Simulation summary

Q: What does MS2 give for ordered LiNbSe1.5Te0.5 (P3m1)?
A: The calculated minimum direct band gap is 0.916 eV.

Q: What does HSE give for Ta3W2Co (P4/mmm)?
A: The C33 is 429.4 GPa, the C44 is 58.57 GPa, the VRH Poisson's ratio is 0.356, the longitudinal wave speed cL in a polycrystal is 4.599 km s⁻¹, the transverse elastic wave velocity in the polycrystal is 2.176 km s⁻¹ and the Debye characteristic temperature from elastic data is 289.7 K.

Q: What does HSE give for La7In (Fm-3m)?
A: The calculated Eg is 0.00 eV.

As measured, Co2TiAl (Fm-3m) has a formation enthalpy of -220 kJ/mol, or -0.57 eV/atom (powder, 298 K, high-temperature direct synthesis calorimetry).
Task: estimate the GAM result for Co2TiAl (P4/mmm).
Answer: E_f -0.41 eV per atom

Q: What does GGA-PBEsol give for AuInAg (R-3m)?
A: The theoretical density is 10.83 g cm⁻³, the average nearest-neighbor distance ⟨dNN⟩ is 2.733 Å, the a is 4.693 Å, the lattice parameter c is 20.25 Å and the mean distance between the silver site and the 4 closest atoms is 2.810 Å.

Q: What does r2SCAN+SOC give for ordered Mo0.25W0.75 (Immm) (-1% biaxial strain in the (010) plane)?
A: The mean atomic volume is 15.7 Å^3/atom.

Task: estimate the B3LYP result for LuO2 (C2/m).
Answer: calculated Eg 6.21 eV

Q: What does HISS give for KBa2O6At (R-3)?
A: The C44 is 2.91 GPa.

Q: What does r²SCAN give for ScZr2NbO8 (I-4)?
A: The E_f is -3.52 eV per atom.

Q: What does GGA-PBEsol give for elpasolite Cs2LiLaCl6 (Fm-3m) (remark: without LO-TO splitting)?
A: The maximum zone-center phonon frequency (no LO-TO splitting) is 276 cm^-1.

Q: What does BEEF-vdW give for Tl2NbIO6 (R3m)?
A: The mean atomic volume is 17.2 Å^3/atom.

Q: What does GGA-PBEsol give for Ba3LaO4 (C2/m)?
A: The calculated Eg is 0.00 eV.

Experiment gives SrAl0.5Ta0.5O3 (alloy, cubic perovskite, Fm-3m) a static permittivity of 11.8 (90 K, at 10 kHz).
Task: estimate the GGA-PBEsol result for Sr2AlTaO6 (C2/m).
Answer: static relative permittivity 24.3

Task: estimate the MACE-MPA-0 (machine-learned potential) result for AgGaSe2O8 (C2/m) (-2% biaxial strain in the (001) plane).
Answer: strain-induced change in total energy 4.417 meV atom⁻¹ and average in-plane stress (tensile positive) -2.381 GPa

Task: estimate the rev-vdW-DF2 result for HfPdIn2 (P4/mmm).
Answer: lowest zone-centre optic mode frequency (negative when imaginary) 72.77 cm^-1

Q: What does PBEsol+U give for ordered Hg0.75Zn0.25S0.75Te0.25 (R3m)?
A: The mean atomic volume is 25.7 Å^3/atom.

Task: estimate the r²SCAN result for Na3Hg2In3Te8 (P-4) (at 1.5 GPa).
Answer: calculated minimum direct band gap 0.955 eV

Q: What does MEAM (force field) give for PdCu4 (I4/m) (+2.25% uniaxial strain along [001])?
A: The lowest zone-centre optic mode frequency (negative when imaginary) is 155.6 cm^-1.

Task: estimate the GGA-PBEsol result for Al4AsTe3 (I4/mmm).
Answer: DOS near EF (about ±0.2 eV) 0.309 states/eV per atom, polycrystalline shear modulus in the Voigt-Reuss-Hill approximation 32.05 GPa, VRH-averaged elastic modulus E 82.78 GPa, C11 136.2 GPa, C12 30.22 GPa and C13 37.50 GPa

Task: estimate the PET-MAD-S 1.6 (machine-learned potential) result for In2S (P-3m1).
Answer: mean atomic volume 26.1 Å^3/atom

Q: What does AM05 give for BaSrCu3O5 (Amm2) (-1% biaxial strain in the (001) plane)?
A: The DOS near EF (about ±0.2 eV) is 0.331 states/eV per atom, the strain-induced change in total energy is 1.541 meV atom⁻¹ and the average in-plane stress (tensile positive) is -1.716 GPa.

Task: estimate the GGA-PBEsol result for Ta2Ni (P4/nmm).
Answer: lowest zone-centre optic mode frequency (negative when imaginary) 78.31 cm^-1

Q: What does HSE give for Na4SiCN4 (C2/m)?
A: The calculated Eg is 2.21 eV.

Task: estimate the r²SCAN result for YHfPt4Si2 (P-6m2) (on the lattice of YHfPt4Ga2).
Answer: average nearest-neighbor distance ⟨dNN⟩ 2.662 Å and mean distance between the silicon site and the 6 closest atoms 2.588 Å